DFT results

1. Cu<sub>2</sub>Se<sub>3</sub>Si (Cmc2<sub>1</sub>, #36): SCAN m<sub>e</sub>* 0.12 m_e
2. AlAs<sub>4</sub>Ga<sub>5</sub>P<sub>2</sub> (Pmm2, #25): GFN1-xTB (tight binding) Voigt–Reuss–Hill shear modulus 27.84 GPa, VRH Young's modulus 70.81 GPa, ν (Hill average) 0.272, Vickers hardness predicted by an empirical model 4.203 GPa, aggregate compressional wave velocity V<sub>P</sub> 4.484 km/s, transverse elastic wave velocity in the polycrystal 2.510 km/s
3. Ag<sub>4</sub>MgPd<sub>4</sub> (I4/mmm, #139): PET-OMat-S (machine-learned potential) lowest optical-branch frequency at the BZ center (negative for an imaginary mode) 98.70 cm^-1
4. O<sub>3</sub>SrZn<sub>2</sub> (Immm, #71): SevenNet-0 (machine-learned potential) Voigt–Reuss–Hill shear modulus 47.95 GPa, VRH Young's modulus 126.3 GPa, ν (Hill average) 0.317, aggregate compressional wave velocity V<sub>P</sub> 5.568 km/s, transverse elastic wave velocity in the polycrystal 2.880 km/s, Debye temperature Θ<sub>D</sub> from the average sound velocity 410.8 K
5. Al<sub>2</sub>CuSe<sub>4</sub> (R-3m, #166): r²SCAN+rVV10 (remark: doubtful: it includes the strain energy of another functional's geometry) E<sub>form</sub> -0.71 eV atom⁻¹
6. STe<sub>3</sub>VW (P3m1, #156), AFM, alternating (0001) planes: r²SCAN+rVV10 average volume per atom 23.8 Å3/atom
7. Sr2SiGeH12 (R-3m), +2.4% biaxial strain in the (0001) plane, other dimensions held: SOGGA m<sub>e</sub>* 0.30 m_e
8. CaHPZn (P6<sub>3</sub>mc, #186): MS-B86bl hole effective mass m<sub>h</sub>* harmonically averaged over directions 0.443 m_e
9. Al5NAs2Sb2 (Cm), at 0.5 GPa: MS-B86bl optical reflectivity at a wavelength of 589 nm 29.78 %, refractive index at 589 nm 3.373, imaginary refractive index (589 nm) 0.301, refractive index at 193 nm 1.249, imaginary refractive index (193 nm) 2.471
10. Sc2HfAs3 (I4/mmm): HSE03 density of electronic states g(E) within roughly 0.2 eV on either side of the Fermi level 0.235 states/eV per atom
11. AlMnRh<sub>2</sub> (P4/mmm, #123): PBEsol+DMFT highest long-lived on-site d-electron moment in the paramagnetic (PM) phase 3.782 μB, largest unscreened (instantaneous) d-shell local moment 3.914 μB
12. TiCoNiCu (Pmmm): EAM (force field) (remark: doubtful: it relaxed to a cell whose proportions differ from the given one's by over 8%) bulk modulus 123 GPa
13. Al<sub>2</sub>CoGa (Cmcm, #63), biaxial ε<sub>∥</sub> = -2%, (010) plane: PBEsol+DMFT computed E<sub>gap</sub> 0.00 eV
14. Mo<sub>2</sub>NbSe<sub>8</sub>V (Pmm2, #25): r²SCAN+D3(BJ) density of electronic states g(E) within roughly 0.4 eV on either side of the Fermi level 0.400 states/eV per atom, spin polarisation near the Fermi level -20.81 %, largest local spin magnetic moment μ<sub>spin</sub> 0.904 μB
15. Ir2PbGa2 (P63/mmc): HSE06 bulk modulus 137 GPa
16. Ir<sub>2</sub>Nb<sub>3</sub>Zr<sub>3</sub> (Pmm2, #25): r²SCAN-L average volume per atom 18.4 Å3/atom
17. B2Al4Sb3As3 (P3m1): PET-OMat-S (machine-learned potential) (remark: without LO-TO splitting) highest optical phonon frequency at Γ 558 cm^-1
18. PdSn<sub>4</sub> (Ccce, #68): PBEsol average volume per atom 23.5 Å3/atom [experimental value: volume = 23.55 Å³/atom (diffraction)]
19. BaBiHgRb (F-43m, #216): r2SCAN hole effective mass m<sub>h</sub>* harmonically averaged over directions 0.406 m_e
20. NbO<sub>4</sub>Ti (C2/m, #12): r2SCAN average volume per atom 12.8 Å3/atom
21. KAuPSe3 (C2/m), +1.2% uniaxial strain along [100]: r2SCAN E<sub>strain</sub> 0.230 meV atom⁻¹, σ (uniaxial, tension positive) 0.258 GPa
22. CeNi (Cmcm), +1% uniaxial strain along [010], other dimensions held: r2SCAN average nearest-neighbor distance 2.762 Å, distance from cerium to the closest atom in its first coordination shell 2.796 Å, longest Ce bond length in the first coordination shell 3.152 Å
23. rhombohedral AlBiO<sub>3</sub> (R3c, #161), biaxial ε<sub>∥</sub> = -1%, (10-10) plane: mBJ computed direct band gap 3.989 eV
24. C<sub>2</sub>Cr<sub>3</sub>N<sub>4</sub>Ta<sub>3</sub> (P3m1, #156): r2SCAN average volume per atom 10.0 Å3/atom